DFT results

| Crystal | Space group | System | Functional | Remark | Maximum zone-center phonon frequency (no LO-TO splitting) [cm⁻¹] | measured |
|---|---|---|---|---|---|---|
| 2H-CuAlO2 | P63/mmc | - | PET-OMat-S (machine-learned potential) | without LO-TO splitting | 817 | CuAlO2 (rhombohedral delafossite, R-3m): highest zone-centre phonon = 767.2 cm⁻¹ (Raman spectroscopy) |
| tetragonal SnO2 | P42/nmc, tetragonal | at 2 GPa | MACE-MPA-0+D3(BJ) (machine-learned potential) | without LO-TO splitting | 694 | SnO2 (P42/mnm) at ambient pressure: highest zone-centre phonon = 781 cm⁻¹ (Raman) |
| rhombohedral PbHfCs4Cl12 | R-3m, rhombohedral | - | DFT-PBE | without LO-TO splitting | 315 | - |
| trigonal Al3P2As | P3m1, trigonal | +2.25% biaxial strain in the (10-10) plane, other dimensions held | PET-MAD-S 1.6 (machine-learned potential) | without LO-TO splitting | 416 | - |
| AlPS4 | I222 | +0.8% biaxial strain in the (001) plane | DFT (LDA) | without LO-TO splitting | 583 | - |
| orthorhombic Cd6B2C3O3 | Pmm2, orthorhombic | - | MACE-MPA-0 (machine-learned potential) | without LO-TO splitting | 1469 | - |
| InGaAlAs3 | P3m1 | on the lattice of InGaAlP3 | DFT-PBEsol | without LO-TO splitting | 406 | - |
| orthorhombic GaNaK2As2 | Ibam, orthorhombic | -1% biaxial strain in the (001) plane | DFT-PBEsol | without LO-TO splitting | 227 | - |
| rhombohedral AgHF2 | R-3m, rhombohedral | - | PET-MAD-S 1.6 (machine-learned potential) | without LO-TO splitting | 1439 | - |
| tetragonal Sc2O2S | I4/mmm, tetragonal | - | DFT-PBE | without LO-TO splitting | 606 | - |
| SiGe | P-3m1 | - | Tersoff (force field) | without LO-TO splitting | 507 | Si0.5Ge0.5 (diamond-type random alloy, Fd-3m): highest zone-centre phonon = 490 cm⁻¹ (film, 300 K, Raman scattering) |
| hexagonal GeO2 | - | - | DFT-PBEsol | without LO-TO splitting | 902 | highest zone-centre phonon = 960 cm⁻¹ (Raman) |
| SbGa4PAs4 | Cm | - | GFN1-xTB (tight binding) | without LO-TO splitting | 316 | - |
| zinc-blende HgSe | F-43m, cubic | +1.5% biaxial strain in the (001) plane | DFT-r2SCAN | without LO-TO splitting | 116 | unstrained HgSe (F-43m): highest zone-centre phonon = 133 cm⁻¹ (90 K, Raman scattering) |
| rhombohedral GaIn3N4 | R3m, rhombohedral | - | DFT-PBEsol | without LO-TO splitting | 652 | - |
| Mg4Hg4S5Se3 | R3m | - | PET-OMat-S (machine-learned potential) | without LO-TO splitting | 355 | - |
| VFe2Al | Fm-3m | -4.5% uniaxial strain along [001] | DFT-r2SCAN | without LO-TO splitting | 434 | - |
| C15 ZrMo2 | Fd-3m | +1.6% biaxial strain in the (001) plane, other dimensions held | DFT-PBEsol | without LO-TO splitting | 312 | - |
| trigonal ScCuNF | P3m1, trigonal | - | PET-MAD-S 1.6 (machine-learned potential) | without LO-TO splitting | 618 | - |
| tetragonal Al2GaInP4 | P-4m2, tetragonal | - | GFN1-xTB (tight binding) | without LO-TO splitting | 399 | - |
| monoclinic Bi2CTe | Cm, monoclinic | - | SevenNet-l3i5 (machine-learned potential) | without LO-TO splitting | 400 | - |
| tetragonal perovskite TiPbO3 | - | +1.6% uniaxial strain along [001] | DFT-PBE | without LO-TO splitting | 754 | unstrained TiPbO3 (tetragonal perovskite, P4mm): highest zone-centre phonon = 626.8 cm⁻¹ (ceramic, 300 K, unpolarised Raman) |
| L10 NiCo | P4/mmm, tetragonal | at 5 GPa | SevenNet-0 (machine-learned potential) | without LO-TO splitting | 287 | - |
| GeSi3O8 | Immm | +0.75% biaxial strain in the (001) plane | DFT-PBEsol | without LO-TO splitting | 893 | - |